A (0001) thin film of ReFe3 (about 10 Å thick ({0001} on the underlying hexagonal axes), with Os for the outermost Fe) was studied in PBE (remark: doubtful), where its average DOS within approximately ±0.2 eV of the Fermi level equals 1.019 states/eV per atom.
Within LDA, a sheet of 1T-TiSe2 (P-3m1) (1 layer) is found to have an average DOS within approximately ±0.2 eV of the Fermi level of 0.319 states/eV per atom.
Within PBE, the (001) surface of MgTiO3 (C2/m) (12.7 Å film) is found to have an IP of 6.64 eV.
Within rSCAN, the (0001) surface of GaP (R-3m) (19.3 Å film) (remark: doubtful: it includes the strain energy of another functional's geometry) is found to have a surface energy γ of 1.65 J/m². Measurements on GaP (F-43m) find a surface energy of 2.6 J/m² (single crystal, (100) face, indentation bend fracture).
A neutral Sc vacancy (V_Sc) (site 2 of 2) in ordered Sc0.5In0.5N (C2/m, No. 12) (24-atom cell) was studied in WC (remark: doubtful), where its total magnetization of the cell equals 0.364 μ_B and its maximum local spin moment equals 0.048 μ_B.
Within PBE, TaTiSi2(11-20) surface (R-3m, No. 166) (7.1 Å film) is found to have a workfunction of 4.51 eV.
A Be dopant on a B site (Be_B) in InBNSb (P3m1, No. 156) (1 in 9) was studied in SevenNet-l3i5 (machine-learned potential), where its ΔE_sub equals -0.38 eV.
Al substituting for Ge in zinc-blende GeC (F-43m) (1 in 16) was studied in PBEsol+D3(BJ) (remark: doubtful: it includes the strain energy of another functional's geometry), where its ΔE_sub equals 0.40 eV.
SrPbCl4 (R-3m, No. 166) was studied in PBE0@PBE, where its calculated direct band gap equals 5.990 eV.
A sheet of Janus SnSSe (P3m1) (4 layers) was studied in HSE06@PBE, where its calculated VBM–CBM gap equals 1.07 eV. In experiments on SnSSe (alloy, P-3m1), the band gap is 1.59 eV (nanostructure, diffuse reflectance).
Within r2SCAN, Fe substituting for Ga in wurtzite GaN (P63mc) (1 in 24) is found to have a total magnetization of the cell of 5 μ_B and a maximum local spin moment of 3.612 μ_B.
N substituting for C (next to 4 Ta and 2 V) in VTaC2 (P4/mmm) (1 in 16) was studied in PBEsol, where its length of lattice vector a equals 3.049 Å, its c-axis length equals 4.305 Å, its average bond length at the dopant site (6 nearest neighbors) equals 2.207 Å and its change in average atomic volume equals -0.188 %.